{"compound": "Th-Tl compound Th₂Tl", "space_group": "I4/mcm", "method": "DFT (PBEsol)", "average volume per atom [Å³/atom]": 29.8}
{"compound": "TiSn2S2Se4", "space_group": "P3m1", "method": "DFT-LDA", "remark": "doubtful: it includes the strain energy of another functional's geometry", "heat of formation [eV/atom]": -0.67}
{"compound": "calcite-type zinc(II) carbonate", "system": "ε_[11̄00] = +1.5%, uniaxial", "method": "PET-MAD-S 1.6 (machine-learned potential)", "average volume per atom [Å³/atom]": 9.4, "measured": "unstrained ZnCO3 (R-3c): volume 9.39 Å³/atom (diffraction)"}
{"compound": "ordered MgS₀.₇₅Te₀.₂₅", "space_group": "P3m1", "method": "PBEsol+D3", "heat of formation [eV/atom]": -1.33}
{"compound": "ω-titanium", "method": "r2SCAN meta-GGA", "average volume per atom [Å³/atom]": 17.0, "measured": "Ti (P63/mmc): volume 17.66 Å³/atom (diffraction)"}
{"compound": "Mg-Tl-Cd compound Mg₁₀TlCd", "space_group": "C2", "method": "r2SCAN meta-GGA", "Cd-site bond length averaged over the 12 nearest neighbours [Å]": 3.138}
{"compound": "CaNi₂Se₄ (calcium nickel selenide)", "space_group": "Fd3̄m", "method": "MACE-MPA-0 (machine-learned potential)", "remark": "without LO-TO splitting", "maximum zone-center phonon frequency (no LO-TO splitting) [cm-1]": 233}
{"compound": "Ge1 Mo1 Si5 W2", "space_group": "Cm", "method": "optB88-vdW", "density of states N(E) averaged over approximately E_F ± 0.2 eV [states/eV per atom]": 0.118}